Crystal  Space group  Method  Volume [Å3/atom]  measured
Cs1 O2 Rh1  #12  r2SCAN+rVV10  22.7  -
ZrSnTe  P4/nmm  r2SCAN+rVV10  24.2  -
Lu2SnS4  Fd-3m  r²SCAN  26.2  -
Mn1 O2 Rb1  #12  r2SCAN+U+rVV10  14.0  -
Ba2 Ga3 H3 Si1  #156  r²SCAN  19.0  -
KN₃ (potassium azide)  #166  r²SCAN  20.4  KN3 (I4/mcm): volume 16.62 Å³/atom (diffraction)
BaSrCd(CN)6  P1  r²SCAN  20.6  -
Bi1 F8 Mn1  #12  r2SCAN+U  13.9  -